First-principles data

monoclinic CuGaSSe in Cc, no. 9, (100) in-plane biaxial strain of +2.4% | RPBE | calculated band gap: 0.3 eV [experiment: unstrained CuGaSSe (I-42d): optical gap 1.92 eV (temperature not clearly stated, probably 77 K, absorption)]
ZB InAs, -0.75% [111] uniaxial strain | PBEsol | calculated band gap: 0.0 eV [experiment: unstrained InAs (F-43m): band gap 0.41 eV (12 K, photoluminescence)]
EuGe2-type BaSi$_{2}$, [11$\bar{2}$0]–[0001] shear strain: +3% | PBE | calculated band gap: 0.0 eV [experiment: unstrained BaSi2 (orthorhombic): band gap 1.3 eV (polycrystal, resistivity vs temperature)]
TiBr3, sheet, -1.5% biaxial strain in its plane | LDA | calculated band gap: 0.0 eV
monoclinic ordered PdSi$_{0.25}$Ge$_{0.75}$ in P2$_{1}$/m, no. 11, at a pressure of 9 GPa | LDA | calculated band gap: 0.0 eV
cubic ordered Sr$_{0.5}$Ca$_{0.5}$SnO$_{3}$ in Fm$\bar{3}$m, no. 225 | LDA | calculated band gap: 1.4 eV
monoclinic Li$_{5}$NbO$_{5}$ in C2/m, no. 12 | GW (G₀W₀@PBE) | calculated band gap: 5.1 eV
CaGeBr$_{5}$Cl, 2D sheet | HSE06@PBE | calculated band gap: 2.9 eV
Sr3ZnPtO6 in R-3c | HSE06@PBE | calculated band gap: 4.1 eV
monoclinic Hf$_{6}$CN$_{3}$ in Pm, no. 6, (100) in-plane biaxial strain of +1.5% | RPBE | calculated band gap: 0.0 eV
pretulite (ScPO$_{4}$), (001) plane strained biaxially by +1%, remaining dimensions unchanged | rSCAN | calculated band gap: 5.1 eV [experiment: unstrained ScPO4 (I41/amd): optical gap 7.0 eV (single crystal, excitonic)]
monoclinic ZrPd$_{2}$NiGe$_{4}$ in Pm, no. 6 | PBE | calculated band gap: 0.0 eV
orthorhombic Ta$_{2}$O$_{5}$ in Pmmn, no. 59 | PBE0 | calculated band gap: 4.4 eV [experiment: Ta2O5 (Amm2): band gap 4.0 eV (powder, diffuse reflectance)]
tetragonal SnCu in P4/mmm, no. 123, with the lattice vectors of AlCu | PBE | calculated band gap: 0.0 eV
trigonal InGaAlN$_{3}$ in P3m1, no. 156 | LDA | calculated band gap: 0.8 eV
monoclinic ordered Sn$_{0.375}$Si$_{0.625}$ in C2/c, no. 15, -1.2% [100] uniaxial strain | PBE0@PBE | calculated band gap: 1.6 eV